[the study of a defect (r²SCAN, against HSE06's band edges)] Cu2ZnI4 in I-4, No. 82, H interstitial: defect formation energy (DFE) with E_F at the center of the band gap, under defect-favoring growth conditions = 1.69 eV
[our DFT code (PBEsol)] ZrO2: monoclinic ZrO2 with 2 N and 3 H added, in charge state +1, structure 5dbeae: total energy change from the initial state = -1.79 eV
[DFT-r2SCAN] TiNbRe2 in Fm-3m, No. 225: cell volume per atom = 15.6 Å³/atom
[DFT-r2SCAN] ScBeAlC2 in P2/m, No. 10, (11-1)-oriented surface: E_surf = 1.55 J/m^2
[the study of a defect (r²SCAN, against HSE06's band edges)] Rb2Ba2Te3 in I2_13, No. 199, Sb atom occupying a Te lattice site: defect formation energy (DFE) with E_F at the center of the band gap, under defect-favoring growth conditions = 0.57 eV, photon energy at the emission maximum = 1.12 eV, classical capture barrier height in the configuration coordinate diagram = 0.79 eV
[r²SCAN+rVV10] Ba2SbH in P4/nmm, No. 129, (110)-oriented surface: E_surf = 0.60 J/m^2
[DFT-r2SCAN] La2Zr4C5 in R-3m, No. 166: cell volume per atom = 16.5 Å³/atom
[r²SCAN+rVV10] NaBaSb in Pnma: formation energy = -1.06 eV atom⁻¹
[DFT-PBEsol] AlInAs2 (thickness 1.4 µm, doping 3e16 cm⁻³): energy above the parent binary compounds = 10.8 meV atom⁻¹
[DFT-r2SCAN] montroydite (mercury(II) oxide) in Pnma, No. 62: cell volume per atom = 16.7 Å³/atom; vs experiment: volume 16.07 Å³/atom (diffraction)
[our DFT code (LDA, rigid bands)] H|Ge1Si1|CN at −1.5% strain with 6×10¹² holes per cm²: Stark shift ΔE_g = 42 meV
[DFT-r2SCAN] NpO3 in I4/mcm: mass per unit volume = 6.92 g cm⁻³, decomposition energy (negative if stable) = 33 meV atom⁻¹, E_coh = 6.16 eV atom⁻¹
[VASP (PBEsol with hybrid band edges)] WS2, doped with 10^17.6 cm⁻³ Nb, grown at 1100 °C with anion share 0.6: log₁₀ of the free-hole density n_h in cm⁻³ = 16.70, supersaturation in energy terms = -1.40 eV
[DFT-r2SCAN] Ni4GaGe3 in P2_1/m, No. 11: total magnetic moment per atom = 0.00 Bohr magnetons per atom
[our DFT code (PBEsol)] Si: the Si(001) surface with 6 F added, structure 49c93b: total energy change from the initial state = 0.93 eV
[DFT-PBEsol] (110) InP substrate covered with 3 atomic planes of ZnSe followed by Ca: log₁₀(midgap DOS) = 12.65 per eV and cm², W_sep = 0.917 J/m^2
[DFT-r2SCAN] Pt7AuO16 in P-1: maximum atomic magnetic moment μ_max = 0.30 μ_B, magnetic polarization J = 0.00 T, energy advantage of parallel spin alignment over the best alternative arrangement = -2 meV per magnetic atom
[RPBE] Ni3RhAs8 in P2/m, No. 10, (110)-oriented surface: ΔE_CH3* (RPBE) = 0.54 eV, DFT-RPBE adsorption energy E_ads of C = 3.80 eV, energy of adsorption of C minus that of CH3 using the Hammer–Hansen–Nørskov revised PBE (RPBE) functional = 3.26 eV
[r²SCAN+rVV10] beta-dimolybdenum nitride, (211)-oriented surface: E_vac − E_F = 4.18 eV; vs experiment: Mo2N (phase not stated): work function 5.33 eV
[DFT-r2SCAN] AgTe in Fm-3m, (211) surface: E_surf = 0.31 J/m^2
[r²SCAN+rVV10] Au3Bi5Sb in P31m, No. 157: cell volume per atom = 27.4 Å³/atom
[DFT-r2SCAN] HfMoGe in Pnma, No. 62, (103)-oriented surface: E_surf = 2.39 J/m^2
[DFT-r2SCAN] Ru2AuAl3 in Cmmm, No. 65: total magnetic moment per atom = 0.00 Bohr magnetons per atom
[DFT-r2SCAN] YNi4As2 in P42/mnm: total magnetic moment per atom = 0.00 Bohr magnetons per atom